First-principles data

Crystal  Space group  Case  Functional  Result  observed
YSi₂  P6/mmm, hexagonal  -  GGA-PBEsol  lattice constant a 4.075 Å; unit-cell edge length c 3.885 Å; D_calc 4.312 g cm⁻³; average nearest-neighbor distance ⟨dNN⟩ 2.585 Å; minimum interatomic distance 2.353 Å  a = 3.83, c = 4.14 Å (diffraction), density 4.265 g/cm³ (hexagonal, X-ray)
In₄PAs₃  P4̄m2, tetragonal  Ga at the In position (Ga_In) (next to 2 As and 2 P), 1 out of 16  GGA-PBEsol  lattice constant a 4.254 Å; unit-cell edge length c 12.00 Å; average nearest-neighbor distance at the 4-coordinate dopant site 2.450 Å; lattice volume change on a per-atom basis -1.378 %  -
rock-salt GaN  Fm-3m  -  GGA-PBEsol  lattice constant a 4.221 Å; D_calc 7.395 g cm⁻³; average nearest-neighbor distance ⟨dNN⟩ 2.111 Å; average distance between Ga and its 6 nearest neighbours 2.111 Å  GaN (wurtzite, P63mc): density 6.15 g/cm³
Zn₂CaAs₂  P3̄m1, trigonal  -  r²SCAN  lattice constant a 4.148 Å; unit-cell edge length c 6.994 Å  a = 4.162, c = 7.01 Å (diffraction)
LiAl3  I4/mmm  -  GGA-PBE  lattice constant a 4.036 Å; unit-cell edge length c 8.039 Å; D_calc 2.229 g cm⁻³; average nearest-neighbor distance ⟨dNN⟩ 2.848 Å; minimum interatomic distance 2.848 Å  -
delafossite CoPtO₂  -  -  GGA-PBE  lattice constant a 2.851 Å; unit-cell edge length c 17.89 Å  a = 2.823, c = 17.808 Å (delafossite, hexagonal setting, powder XRD)
Ge₃Si  P3m1, trigonal  Al at the Si position (Al_Si), 1 out of 9  GGA-PBEsol  lattice constant a 3.959 Å; unit-cell edge length c 6.563 Å; average nearest-neighbor distance at the 4-coordinate dopant site 2.458 Å; lattice volume change on a per-atom basis 0.496 %  -
In₃NP₂  Pm, monoclinic  -  r²SCAN  lattice constant a 6.854 Å; b 3.959 Å; unit-cell edge length c 9.676 Å; D_calc 5.318 g cm⁻³; average nearest-neighbor distance ⟨dNN⟩ 2.328 Å; angle β between the conventional lattice vectors a and c 90.79 °  -
ScAlN2  R-3m  -  GGA-PBE  lattice constant a 3.049 Å; unit-cell edge length c 29.81 Å; D_calc 4.148 g cm⁻³; average nearest-neighbor distance ⟨dNN⟩ 2.138 Å; minimum interatomic distance 2.092 Å  -
beta-LiPb  Pm-3m  -  r²SCAN  lattice constant a 3.530 Å  a = 3.529 Å (CsCl (B2) type, powder, X-ray diffraction)
SnHfO₄  Cmmm, orthorhombic  N at the O position (N_O) (next to 2 Hf and 1 Sn), biaxial ε∥ = -0.8% on (010) ≡ {110}_tet, 6.25% N  GGA-PBEsol  lattice constant a 6.720 Å; b 6.851 Å; unit-cell edge length c 3.169 Å; average nearest-neighbor distance at the 3-coordinate dopant site 2.098 Å; lattice volume change on a per-atom basis 0.127 %  -
nitratine (NaNO3)  R-3c  Mg substituting for Na, 1 in 8  r²SCAN  lattice constant a 4.985 Å; unit-cell edge length c 16.27 Å; average nearest-neighbor distance at the 6-coordinate dopant site 2.105 Å; lattice volume change on a per-atom basis -3.030 %  -
NbAs₂  C2/m, monoclinic  -  GGA-PBE  lattice constant a 9.431 Å; b 3.409 Å; unit-cell edge length c 7.861 Å  a = 9.402, b = 3.395, c = 7.821 Å (powder X-ray diffraction, on the paper's own axes)
SnGeSeTe  R3m  -  GGA-PBE  lattice constant a 4.247 Å; unit-cell edge length c 21.80 Å; D_calc 5.820 g cm⁻³; average nearest-neighbor distance ⟨dNN⟩ 2.867 Å; minimum interatomic distance 2.864 Å  -
NaAsF₆  R3̄, rhombohedral  K at the Na position (K_Na), 1 out of 4  GGA-PBEsol  lattice constant a 5.429 Å; unit-cell edge length c 14.55 Å; average nearest-neighbor distance at the 6-coordinate dopant site 2.578 Å; lattice volume change on a per-atom basis 3.998 %  -
Al₃InAs₄  Amm2, orthorhombic  -  GGA-PBE  lattice constant a 4.132 Å; b 8.263 Å; unit-cell edge length c 11.68 Å  -
A7 Sb  -  substitutional Cd (Cd_Sb), 1 out of 32  GGA-PBEsol  lattice constant a 4.298 Å; unit-cell edge length c 11.07 Å; average nearest-neighbor distance at the 6-coordinate dopant site 3.059 Å; lattice volume change on a per-atom basis -0.827 %  -
W₂S₃Te  Pmc2₁, orthorhombic  -  r2SCAN+D3(BJ)  lattice constant a 3.257 Å; b 5.605 Å; unit-cell edge length c 13.12 Å; D_calc 8.201 g cm⁻³; average nearest-neighbor distance ⟨dNN⟩ 2.455 Å; average spacing between adjacent layers 6.561 Å  -
rock-salt LaSe  Fm-3m  -  DFT-LDA  lattice constant a 5.983 Å  a = 6.067 Å (fcc)
Si₆C₅Ge  Pmm2, orthorhombic  B at the C position (B_C) (site 3 of 3), 10% B-doped  r²SCAN  lattice constant a 3.138 Å; b 9.782 Å; unit-cell edge length c 4.632 Å; average nearest-neighbor distance at the 4-coordinate dopant site 1.966 Å; lattice volume change on a per-atom basis 1.817 %  -
ScCl₃  R3̄, rhombohedral  Te at the Cl position (Te_Cl), biaxial ε∥ = +1.5% on (0001), doping level 1/24  PBE+D3(BJ)  lattice constant a 6.447 Å; unit-cell edge length c 17.88 Å; average nearest-neighbor distance at the 2-coordinate dopant site 2.874 Å; lattice volume change on a per-atom basis 1.402 %  -
TaWS2Se2  P-6m2  -  PBE+D3(BJ)  lattice constant a 3.290 Å; unit-cell edge length c 12.35 Å; D_calc 8.421 g cm⁻³; average nearest-neighbor distance ⟨dNN⟩ 2.500 Å; average distance between Ta and its 6 nearest neighbours 2.464 Å  -
Ni₂Fe₃  C2/m, monoclinic  -  GGA-PBE  lattice constant a 11.70 Å; b 4.024 Å; unit-cell edge length c 2.467 Å; D_calc 8.239 g cm⁻³; average nearest-neighbor distance ⟨dNN⟩ 2.437 Å; angle β between the conventional lattice vectors a and c 98.61 °  -
willemite-II Si₃N₄  I4̄3d, cubic  -  GGA-PBE  lattice constant a 6.489 Å  -
As  Cmce, orthorhombic  -  PBE+D3(BJ)  lattice constant a 3.751 Å; b 10.83 Å; unit-cell edge length c 4.274 Å; D_calc 5.730 g cm⁻³; average nearest-neighbor distance ⟨dNN⟩ 2.490 Å; average spacing between adjacent layers 5.417 Å  a = 3.64, b = 11.09, c = 4.46 Å (orthorhombic black-phosphorus type, X-ray diffraction, on the paper's own axes), density 5.577 g/cm³ (arsenolamprite, calculated from X-ray cell)
Os  P6₃/mmc, hexagonal  substitutional Ru (Ru_Os), 1 out of 36  GGA-PBE  lattice constant a 2.753 Å; unit-cell edge length c 4.346 Å; average nearest-neighbor distance at the 12-coordinate dopant site 2.722 Å; lattice volume change on a per-atom basis -0.100 %  -
B2 TiZn  Pm-3m  -  GGA-PBEsol  lattice constant a 3.099 Å  a = 3.146 Å (B2 (CsCl type))
Au  -  substitutional Pd (Pd_Au), 1 out of 27  GGA-PBE  lattice constant a 4.148 Å; average nearest-neighbor distance at the 12-coordinate dopant site 2.916 Å; lattice volume change on a per-atom basis -0.584 %  -
BNbO4  I41/amd  Sn substituting for Nb, 1 in 6  DFT-LDA  lattice constant a 6.200 Å; unit-cell edge length c 5.469 Å; average nearest-neighbor distance at the 8-coordinate dopant site 2.109 Å; lattice volume change on a per-atom basis 1.236 %  -
Ga₂CS  R3m, rhombohedral  -  DFT-LDA  lattice constant a 3.471 Å; unit-cell edge length c 18.14 Å  -
TiSi₃O₈  P3m1, trigonal  -  r²SCAN  lattice constant a 5.364 Å; unit-cell edge length c 8.956 Å; D_calc 1.935 g cm⁻³; average nearest-neighbor distance ⟨dNN⟩ 1.623 Å; average distance between Si and its 4 nearest neighbours 1.615 Å  -
Zn₂CdMgTe₄  Pmm2, orthorhombic  -  r²SCAN  lattice constant a 4.445 Å; b 8.889 Å; unit-cell edge length c 6.364 Å; D_calc 5.137 g cm⁻³; average nearest-neighbor distance ⟨dNN⟩ 2.700 Å; average distance between Zn and its 4 nearest neighbours 2.670 Å  -